Computed values

vacancy-compensated Ge-doped zinc-blende Al0.75Sc0.25N (Ge on 6.25% and vacancies on 2.08% of cation sites), stress-free, one quasi-random Al32Sc12Ge3N48 cell
functional: DFT (PBEsol)
remark: not checked against measurements
a-axis lattice parameter: 4.504 Å

polar orthorhombic (space group No. 29) ZrO2 co-substituted with La (3.12% of cation sites) and Y (3.12% of cation sites) plus compensating O-site vacancies (1.56% of O sites), stress-free, one quasi-random Zr30LaYO63 cell
functional: HSE06 hybrid DFT
remark: not checked against measurements
a-axis lattice parameter: 5.285 Å
cell parameter b: 5.075 Å
lattice parameter c: 5.117 Å

layered hexagonal phase of AlN with an yttrium cation fraction of 16.7%, constrained to stay flat, clamped to the wurtzite phase's (0001) plane at -1% biaxial strain, one quasi-random Al40Y8N48 cell
functional: DFT-LDA
remark: not checked against measurements
a-axis lattice parameter: 3.174 Å
lattice parameter c: 4.649 Å

w-GaN:Sc with Sc at 25% of cation sites, filling adjacent (0001) cation layers successively, stress-free, Ga36Sc12N48 cell
functional: r²SCAN+rVV10
a-axis lattice parameter: 3.251 Å
lattice parameter c: 5.266 Å

Mg and Hf co-doped wurtzite Al0.67Sc0.33N (2.08% and 2.08% of cation sites, respectively), stress-free, one quasi-random Al30Sc16HfMgN48 cell
functional: DFT (PBEsol)
remark: not checked against measurements
a-axis lattice parameter: 3.287 Å
lattice parameter c: 4.968 Å

rutile-structured TiO2, (101) film strained 25% of the way to the lattice of SnO2, space group P21/c, the ideal rutile cell's axes
functional: DFT-LDA
remark: not checked against measurements; its symmetry isn't settled
cell length a: 4.587 Å
unit-cell edge length b: 4.595 Å
c: 2.912 Å
formula unit volume Vfu: 30.68 Å³
maximum absolute deviation of the lattice angles α, β, γ from 90°: 1.1 deg

L12 Ir3Zr
functional: DFT (PBEsol)
a-axis length: 3.933 Å
measured: a = 3.94 Å (L1_2)

Ru2Si2Y (I4/mmm)
functional: RPBE
a-axis length: 4.2009 Å
c: 9.6577 Å
measured: a = 4.158, c = 9.546 Å (ThCr2Si2-type body-centered tetragonal, quoted experimental structure)

Be and Sn co-doped wurtzite GaN (8.33% and 8.33% of cation sites, respectively), stress-free, one quasi-random Ga40Be4Sn4N48 cell
functional: DFT-LDA
remark: not checked against measurements
a-axis lattice parameter: 3.152 Å
lattice parameter c: 5.133 Å

Gd-substituted polar orthorhombic Hf0.5Zr0.5O2 with Gd on 6.25% of cation sites and 1.56% of the O sites vacant to compensate it, (001) film at +3% biaxial strain, one quasi-random Hf15Zr15Gd2O63 cell
functional: DFT (PBEsol)
remark: not checked against measurements
a-axis lattice parameter: 5.417 Å
cell parameter b: 5.204 Å
lattice parameter c: 5.002 Å

polar orthorhombic (Pca21) ZrO2 with Co on 3.12% of the cation sites and compensating vacancies on 1.56% of the O sites, stress-free, one quasi-random Zr31CoO63 cell
functional: r²SCAN+rVV10
remark: not checked against measurements
a-axis lattice parameter: 5.262 Å
cell parameter b: 5.058 Å
lattice parameter c: 5.092 Å

MnP-type RhSb, axes b < a < c
functional: r2SCAN meta-GGA
a-axis length: 5.993 Å
cell parameter along the b axis: 3.886 Å
c: 6.401 Å
measured: a = 5.97, b = 3.87, c = 6.34 Å (on the paper's own axes)

Ga-substituted wurtzite Al0.67Sc0.33N (50% cation-site substitution), stress-free, one quasi-random Ga24Sc16Al8N48 cell
functional: DFT (PBEsol)
a-axis lattice parameter: 3.288 Å
lattice parameter c: 5.152 Å

wurtzite ZnO with Si on 2.08% of the cation sites and compensating vacancies on 2.08% of the cation sites, stress-free, one quasi-random Zn46SiO48 cell
functional: HSE06 hybrid DFT
remark: not checked against measurements
a-axis lattice parameter: 3.249 Å
lattice parameter c: 5.210 Å

Zn and Ta co-doped wurtzite AlN (16.7% and 8.33% of cation sites, respectively), stress-free, one quasi-random Al36Zn8Ta4N48 cell
functional: r2SCAN meta-GGA
remark: not checked against measurements
a-axis lattice parameter: 3.165 Å
lattice parameter c: 5.051 Å

NiPd2Te2 (Ibam), axes c < a < b
functional: r2SCAN meta-GGA
a-axis length: 6.362 Å
cell parameter along the b axis: 11.438 Å
c: 5.133 Å
measured: a = 6.311, b = 11.247, c = 5.167 Å (powder X-ray diffraction, on the paper's own axes)